DFT results

LiBS2 [No. 122] / r2SCAN / volume: 15 Å^3/atom
W6SnPb [Pm-3], 1 + 1 superlattice / AM05 / bulk modulus K: 261 GPa
PtNiCo2Hf4 [No. 6], 1 + 1 superlattice / MACE-MPA-0 (machine-learned potential) / bulk modulus K: 156 GPa
MgNbFeCo [P4/nmm], 1 + 1 superlattice / LDA / density of states N(E) averaged over approximately E_F ± 0.4 eV: 0.490 states/eV per atom
Ni4PdCoFe2 [No. 123], 1 + 1 superlattice / EAM (force field) / Voigt–Reuss–Hill shear modulus: 57.26 GPa / aggregate Young's modulus Y (VRH): 152.6 GPa / stiffness matrix element C11: 253.1 GPa / stiffness matrix element C12: 70.55 GPa / stiffness matrix element C13: 134.2 GPa / stiffness matrix element C33: 180.9 GPa
Rh3RuZr2Hf2 [No. 38], 1 + 1 superlattice / PET-OMat-S (machine-learned potential) / volume: 18 Å^3/atom
ordered Pd3Al0.5In0.5 [No. 225], 1 + 1 superlattice / HSE06 / volume: 15 Å^3/atom
ordered Hf0.5Zr0.5Ge2 [No. 38], 1 + 1 superlattice / vdW-DF3-opt2 / density of states N(E) averaged over approximately E_F ± 0.4 eV: 0.297 states/eV per atom
GaAlCu3NiHf2 [No. 156], 1 + 1 superlattice / PBEsol / formation enthalpy: -0.4 eV/atom
GaNb [No. 141] / PET-OMat-S (machine-learned potential) / bulk modulus K: 150 GPa
ZrSeS [P2/m] / vdW-DF3-opt1 / theoretical band gap: 0.2 eV [observed: ZrSeS (alloy, P-3m1): band gap 1.32 eV (optical absorption)]
M'-YTaO4 [P2/c] / HSE06 / volume: 12 Å^3/atom [observed: volume 12.25 Å³/atom (diffraction)]
ZnFe4Ta [No. 216] / r2SCAN (remark: doubtful) / volume: 13 Å^3/atom
GaAlHgAgO4 [No. 156], 1 + 1 superlattice / r2SCAN / formation enthalpy: -1.7 eV/atom
CdMgBeSSe2 [No. 31], 2 + 2 superlattice / PBEsol / volume: 22 Å^3/atom
Cu4PtNiLa2 [No. 7], 2 + 2 superlattice / PET-OMat-S (machine-learned potential) / bulk modulus K: 79 GPa